Cu2MgO4 (space group I41/a, tetragonal) by r²SCAN+U → density 5.33 g/cm3, signed distance to the hull of all other phases (positive above) 71 meV atom⁻¹
pyrochlore O3W by DD-r²SCANH with spin-orbit coupling → lowest direct band-to-band transition energy minus band gap in DD-r2SCANH 0.33 eV
Fe3Ge2Mn3Te2 (space group C2/m, monoclinic) by r²SCAN → formation energy from the elements -0.16 eV per atom
AlIn4LiS5Se3 (space group R3m, rhombohedral) by DD-r²SCANH with spin-orbit coupling → lowest direct band-to-band transition energy minus band gap in DD-r2SCANH 0.07 eV
O3TaTl (space group P41212, tetragonal) by r²SCAN → magnetic moment per atom 0.00 μB per atom
Hf2N3Sc (space group Immm, orthorhombic) by phonons alone in r²SCAN, at 300 K → mean free path of conduction electrons at 300 K with the r2SCAN meta-GGA 8.0 nm
Au7Cs3 (space group P-1, triclinic), (110) surface by r²SCAN+rVV10 → surface energy per unit area 0.55 J/m^2
CaTm5MgS8 (space group Immm) by r²SCAN → optical transmission window width above the lowest-energy plasmon 0.19 eV, width of the energy window where the principal components of Re ε differ in sign 0.03 eV, C* value in CIELAB colour space 25, perceptual lightness L* 37, red–green coordinate a* 23, CIE 1976 colour parameter b* 10
BiHf3 (space group I-4, tetragonal), gap: HSE06 by Meep, on r²SCAN → two-pitch best-focus delta of the mask 7.1 nm, contrast of the reticle's dense line/space pattern 94.3 %
ordered GeSe0.5S0.5 (space group R3m, rhombohedral) by HSE06 → calculated smallest direct gap 0.93 eV [expt.: GeSe0.5S0.5 (alloy, Pnma): smallest direct gap = 1.38 eV (polarised absorption and photoreflectance)]
Mg3As2 (space group I41/acd) by r²SCAN+rVV10 → average volume per atom 23.5 A^3/atom [expt.: Mg3As2 (Pn-3m): volume = 22.70 Å³/atom (diffraction)]
diamond (C) by r²SCAN → density 3.54 g/cm3, signed distance to the hull of all other phases (positive above) 113 meV atom⁻¹, cohesive energy 7.50 eV per atom [expt.: density = 3.52 g/cm³ (diamond, CVD), cohesive energy = 713 kJ/mol (diamond, heat of vaporisation)]
NaSbP2S6 (space group P21) by r²SCAN → K0 17 GPa
TaW2B (space group I41/amd), (110) surface by r²SCAN → work function 4.76 eV
BrOSc (space group Pmmn, orthorhombic), temperature: 300 by r²SCAN+rVV10 → highest directional κL at 300 K (r2SCAN+vdW) 8.8 W/m-K, isotopically pure average lattice thermal conductivity at 300 K (r2SCAN, BTE) 5.74 W/m-K, fractional four-phonon contribution to the inverse lifetime of heat-carrying phonons at 300 K from Boltzmann transport theory at the r2SCAN level 19.0 %, cutoff MFP giving half of the total lattice thermal conductivity at 300 K by the BTE with the r2SCAN meta-GGA 7.2 nm, aa component of the lattice thermal conductivity tensor at 300 K (BTE with r2SCAN force constants) 8.78 W/m-K, component of the lattice thermal conductivity tensor along b at 300 K (DFT-r2SCAN, BTE) 7.75 W/m-K
Mn2Co4GeSi (space group Amm2) by r²SCAN → average volume per atom 11.3 A^3/atom
AlMg3Rh4 (space group Im-3m, cubic), spin-orbit: if heavy by phonons alone in r²SCAN, at 300 K → r2SCAN electron-phonon resistivity at 300 K, SOC-corrected where applicable 4.10 uOhm cm, electronic mean free path ℓ at T = 300 K from r²SCAN, with any spin–orbit coupling correction included 25.0 nm
OSn3Zr5 (space group P63/mcm, hexagonal) by r²SCAN → density 7.74 g/cm3, signed distance to the hull of all other phases (positive above) 13 meV atom⁻¹, cohesive energy 5.71 eV per atom, DOS at the Fermi level 0.55 per eV per atom
Ni3Pt13 (space group Amm2, orthorhombic), (111) surface by r²SCAN → surface energy per unit area 1.68 J/m^2
K7Pd6Se12I (space group R3m), temperature: 300 by r²SCAN → lattice contribution to the c-axis thermal conductivity at 300 K from Boltzmann transport theory at the r2SCAN level 0.56 W/m-K
NaSc2PS2 (space group P-3m1) by r²SCAN+rVV10 → K0 69 GPa
As4NiSe8Tl2 (space group P-1, triclinic) by r²SCAN+rVV10 → average volume per atom 26.3 A^3/atom
Mo2S4Se2Si (space group P-3m1, trigonal) by r²SCAN+rVV10 → density 4.93 g/cm3, cohesive energy 4.63 eV per atom, DOS at the Fermi level 0.034 per eV per atom
NdTaO4 (space group Cmc21) by r²SCANh → high-frequency relative permittivity 4.40, lowest Γ-point optical vibrational wavenumber 63 1/cm, maximum zone-center phonon frequency with LO-TO splitting 868 1/cm [expt.: NdTaO4 (M-type fergusonite, I2/a, C2/c): electronic permittivity = 4.57 (ceramic, 300 K, infrared reflectivity fit)]